Compound & Symmetry & Case & Method & Remark & Result & lab value \\
\hline
wurtz-stannite MgCu$_{2}$SiSe$_{4}$ & - & W$_{Si}$, 1 of 4 replaced & r²SCAN0 & - & calculated widest gap near the Fermi level 2.642 eV; calculated gap between filled and empty levels 2.642 eV; net spin moment of the cell 2 μB; largest spin moment on one atom 1.330 μB & - \\
ScSb3Se6 & Cm & - & r²SCAN0 & - & calculated widest gap near the Fermi level 1.485 eV; calculated gap between filled and empty levels 1.485 eV & - \\
ordered In$_{0.25}$Al$_{0.75}$P$_{0.5}$As$_{0.5}$ & Cm, #8 & O$_{P}$ (next to 3 Al and 1 In), 1 of 8 replaced & r²SCAN+D3(BJ) & doubtful & calculated widest gap near the Fermi level 0.429 eV & - \\
InSiTe$_{3}$ & - & neutral In$_{Si}$ in a sheet, supercell size: 30 atoms & HSE06 hybrid DFT & - & calculated widest gap near the Fermi level 1.456 eV; calculated gap between filled and empty levels 0.000 eV & - \\
KNaTeBr$_{6}$ & P312, #149 & neutral K$_{i}$, supercell size: 27 atoms & DFT-LDA & - & calculated widest gap near the Fermi level 2.167 eV; calculated gap between filled and empty levels 0.000 eV & - \\
CdSnO$_{3}$ & Pnma, #62 & - & mBJ & - & calculated widest gap near the Fermi level 2.655 eV; calculated gap between filled and empty levels 2.655 eV & band gap 3.0 eV (powder) \\
thortveitite-type Sc$_{2}$Si$_{2}$O$_{7}$ & - & Mn$_{Sc}$, 1 of 6 replaced & vdW-DF-C09 & doubtful & calculated widest gap near the Fermi level 0.872 eV & - \\
Ca$_{3}$MgO$_{4}$ & Pmmm, #47 & Zn$_{Mg}$, 1 of 4 replaced & BLYP+U & - & calculated widest gap near the Fermi level 3.743 eV; calculated gap between filled and empty levels 3.743 eV & - \\
β-BiTaO$_{4}$ & - & Mg$_{Bi}$ (site 1 of 2), 1 of 4 replaced & mBJ & - & calculated widest gap near the Fermi level 2.965 eV; calculated gap between filled and empty levels 0.710 eV & undoped BiTaO4 (P-1): band gap 2.77 eV (powder, UV-visible diffuse reflectance) \\
Cd6STe5 & P3m1 & neutral Cd vacancy (site 1 of 6), 36-atom cell & DFT (PBEsol) & doubtful: the moment doesn't fit the electron count, so bands are partly filled on this k-mesh & calculated widest gap near the Fermi level 0.816 eV; calculated gap between filled and empty levels 0.000 eV & - \\
chalcopyrite ZnGeSb$_{2}$ & - & - & HSE06 hybrid DFT & - & calculated widest gap near the Fermi level 0.498 eV; calculated gap between filled and empty levels 0.498 eV & - \\
KYGeS4 & P2_1 & Te_S center (site 3 of 4), on 1 of 16 sublattice sites & r2SCAN meta-GGA & - & calculated widest gap near the Fermi level 2.456 eV; calculated gap between filled and empty levels 2.456 eV & undoped KYGeS4 (P21): band gap 3.15 eV \\
MnZn$_{2}$WO$_{6}$ & R3, #146 & - & DD-r²SCANH & not the ground state & calculated widest gap near the Fermi level 3.054 eV; calculated gap between filled and empty levels 3.054 eV; largest spin moment on one atom 4.372 μB & - \\
LiNbO3-type ZnSnO3 & R3c & Pd substituting for Sn, 1 in 8 & HSE06 hybrid DFT & - & calculated widest gap near the Fermi level 3.433 eV; calculated gap between filled and empty levels 3.433 eV & undoped ZnSnO3 (R3c): band gap 3.4 eV \\
wolframite-type MgWO$_{4}$ & P2/c, #13 & - & LDA+U & - & calculated widest gap near the Fermi level 3.168 eV; calculated gap between filled and empty levels 3.168 eV & optical gap 4.17 eV (at an unstated temperature, by ultraviolet–visible spectroscopy, on a sample made by solid-state reaction) \\
In$_{2}$Al$_{4}$AsSb$_{5}$ & P1, #1 & neutral v$_{Al}$ (site 1 of 4), supercell size: 24 atoms & DFT (PBEsol) & - & calculated widest gap near the Fermi level 0.578 eV; calculated gap between filled and empty levels 0.000 eV & - \\
SnSb$_{2}$Te$_{4}$ & R$\bar{3}$m, #166 & Ta$_{Sn}$, 1 of 4 replaced & B3PW91 & doubtful & calculated widest gap near the Fermi level 0.495 eV; calculated gap between filled and empty levels 0.495 eV & - \\
YSc2In3N6 & Pmm2 & neutral Sc-on-In antisite (site 3 of 3), 24-atom cell & DD-RSH-CAM & - & calculated widest gap near the Fermi level 2.377 eV; calculated gap between filled and empty levels 2.377 eV & - \\
BaNi$_{2}$P$_{2}$O$_{8}$ & R$\bar{3}$, #148 & Sn$_{P}$, 1 of 8 replaced & r2SCAN meta-GGA & not the ground state & calculated widest gap near the Fermi level 2.280 eV; calculated gap between filled and empty levels 0.166 eV & - \\
delafossite AgInO$_{2}$ & R$\bar{3}$m, #166 & - & HISS & - & calculated widest gap near the Fermi level 2.446 eV; calculated gap between filled and empty levels 2.446 eV & band gap 1.92 eV (α, delafossite) \\
In3GaAlSb5 & Imm2 & neutral Sb vacancy (site 4 of 5), 30-atom cell & HSE06 hybrid DFT & - & calculated widest gap near the Fermi level 0.447 eV; calculated gap between filled and empty levels 0.000 eV & - \\
CsAlC$_{2}$O$_{6}$ & R$\bar{3}$, #148 & neutral Ar$_{i}$, supercell size: 40 atoms & HSE06 hybrid DFT & - & calculated widest gap near the Fermi level 6.501 eV; calculated gap between filled and empty levels 6.501 eV & - \\
Mg$_{2}$C$_{3}$ & C2/m, #12 & Al$_{Mg}$, 1 of 24 replaced & WC & - & calculated widest gap near the Fermi level 1.177 eV; calculated gap between filled and empty levels 0.000 eV & - \\
LaAuS2 & Pc & - & r2SCAN meta-GGA & - & calculated widest gap near the Fermi level 2.002 eV; calculated gap between filled and empty levels 2.002 eV & - \\
ordered BaZr$_{0.5}$Ti$_{0.5}$O$_{3}$ & Fm$\bar{3}$m, #225 & - & BEEF-vdW & - & calculated widest gap near the Fermi level 2.338 eV; calculated gap between filled and empty levels 2.338 eV & BaZr0.5Ti0.5O3 (alloy, Pm-3m): band gap 3.3 eV (diffuse reflectance) \\
ordered Hf$_{0.75}$Zr$_{0.25}$S$_{0.5}$Se$_{1.5}$ & P3m1, #156 & neutral Se$_{S}$ (site 2 of 2), supercell size: 36 atoms & HSE06+D3(BJ) & - & calculated widest gap near the Fermi level 0.976 eV; calculated gap between filled and empty levels 0.976 eV & - \\
thortveitite-type In$_{2}$Si$_{2}$O$_{7}$ & - & Ga$_{Si}$, 1 of 8 replaced & HSE06 hybrid DFT & - & calculated widest gap near the Fermi level 2.620 eV; calculated gap between filled and empty levels 1.902 eV; net spin moment of the cell 1 μB; largest spin moment on one atom 0.416 μB & - \\
MnBiVO$_{5}$ & P$\bar{1}$, #2 & Mo$_{V}$, 1 of 4 replaced & r2SCAN meta-GGA & doubtful & calculated widest gap near the Fermi level 0.907 eV & undoped MnBiVO5 (P-1): band gap 1.8 eV (powder, diffuse reflectance) \\
CsK2Br3 & Immm & neutral Br vacancy (site 2 of 2), 30-atom cell & r2SCAN meta-GGA & - & calculated widest gap near the Fermi level 4.002 eV; calculated gap between filled and empty levels 0.340 eV & - \\
Cu$_{2}$HgGeS$_{3}$Se & Cm, #8 & As$_{Se}$, 1 of 4 replaced & HSE06 hybrid DFT & - & calculated widest gap near the Fermi level 0.782 eV; calculated gap between filled and empty levels 0.000 eV & - \\
GaVO$_{4}$ & Cmcm, #63 & Nb$_{V}$, 1 of 6 replaced & r2SCAN meta-GGA & - & calculated widest gap near the Fermi level 3.598 eV; calculated gap between filled and empty levels 3.598 eV & - \\
CaOBr & - & sheet & HISS & - & calculated widest gap near the Fermi level 5.661 eV; calculated gap between filled and empty levels 5.661 eV & - \\